Compound & Space group & Method & Mean atomic volume [Å3/atom] & experiment \\
\hline
CoFeNbTi & F4̄3m, no. 216 & DFT (r2SCAN) & 14 & - \\
SnAl₄Zn₃Ba₂ & P4̄m2, no. 115 & DFT (r2SCAN) & 23 & - \\
VRb₂As₂ & Ibam, no. 72 & r²SCAN+rVV10 & 32 & - \\
AuCu3-type Pd₃Yb & - & DFT (r2SCAN) & 17 & volume 16.48 Å³/atom (diffraction) \\
AgMgLaCa & F4̄3m, no. 216 & DFT (r2SCAN) & 29 & - \\
LiNaNH & Pnma, no. 62 & DFT (r2SCAN) & 11 & - \\
Ga2BiSb & I-42d & r²SCAN+rVV10 & 30 & - \\
PtRhBa₂N & P4/mmm, no. 123 & r²SCAN+rVV10 & 24 & - \\